DFT results

| crystal | symmetry | theory | remark | bulk modulus K [GPa] | experiment |
|---|---|---|---|---|---|
| ordered Sr₀.₇₅Ba₀.₂₅S | P4/mmm | DFT (PBEsol) | - | 51 | - |
| AgAuBr3Cl | Cc | rVV10 | - | 23 | - |
| MgIr₄Zn₂Ga | P4/mmm | MACE-MPA-0 (machine-learned potential) | - | 192 | - |
| Ba₂Zn₂As₂O | I4/mmm | DFT (PBEsol) | - | 40 | - |
| In₂AlGa₃N₆ | P1 | DFT (PBEsol) | - | 171 | - |
| Cs₂InScS₄ | P3̄m1 | PET-MAD-S 1.6 (machine-learned potential) | - | 48 | - |
| Au₅Pb | R32 | MACE-MPA-0 (machine-learned potential) | - | 87 | - |
| ordered AlClI₁.₅Br₀.₅ | P1 | MACE-MPA-0+D3(BJ) (machine-learned potential) | - | 15 | - |
| CaNbO₃ | Imma | DFT (PBEsol) | - | 181 | - |
| ordered Ta₀.₅Nb₀.₅Ru₂Ir | I4/mmm | DFT (PBEsol) | - | 319 | - |
| MgGeTe2 | R-3m | DFT (PBEsol) | - | 53 | - |
| Ge2As2O | Cmc21 | SevenNet-l3i5 (machine-learned potential) | - | 18 | - |
| Na₃Bi₂SbTe₆ | C2/m | DFT (PBEsol) | doubtful: it relaxed to a cell whose proportions differ from the given one's by over 8% | 30 | - |
| Y₃ZnNiCuAl₃ | P6̄ | PET-OMat-S (machine-learned potential) | - | 78 | - |
| Mg₂PbSiSb₄ | I4̄ | PET-OMat-S (machine-learned potential) | - | 36 | - |
| BaAgSi | P63/mmc | PET-OMat-S (machine-learned potential) | - | 42 | - |
| ordered HgS₀.₂₅Se₀.₂₅Te₀.₅ | Amm2 | Stillinger-Weber (force field) | - | 49 | - |
| CdGa₄Bi₄Se | R3m | PET-OMAD-S (machine-learned potential) | - | 42 | - |
| TaTiMo10 | P-1 | EAM (force field) | - | 236 | - |
| rock-salt CsF | Fm3̄m | DFT (r2SCAN) | - | 26 | bulk modulus 25 GPa (295 K, average of room-temperature measurements in Landolt-Börnstein) |
| MgZn₂Se₃ | I4̄m2 | DFT (PBEsol) | - | 59 | - |
| NaAuS₂ | C2/m | PET-OMAD-S (machine-learned potential) | - | 32 | - |
| Hg5S4Te | R3m | DFT (PBEsol) | - | 54 | - |
| ordered Mg₀.₂Hg₀.₄Zn₀.₄Te | R3m | DFT (PBEsol) | - | 43 | - |
| Ba₂GeSe₄ | Ama2 | SevenNet-0 (machine-learned potential) | - | 22 | - |
| MgNbNi₂ | P4/mmm | hybrid DFT (HSE06) | - | 135 | - |
| CaPdO₃ | Cmcm | DFT (r2SCAN) | - | 162 | - |
| Mg₄MnRu₃Al₄ | Immm | MACE-MPA-0 (machine-learned potential) | - | 80 | - |
| CdGaSn₂ | P4/mmm | DFT (PBEsol) | - | 56 | - |
| Ta₂TiAlN₂ | P4/nmm | DFT (PBEsol) | - | 199 | - |
| ordered BaGaAlSe₂.₅S₁.₅ | P1 | DFT (PBEsol) | - | 32 | - |
| ZrNiAl | P6₃/mmc | DFT (PBEsol) | - | 144 | - |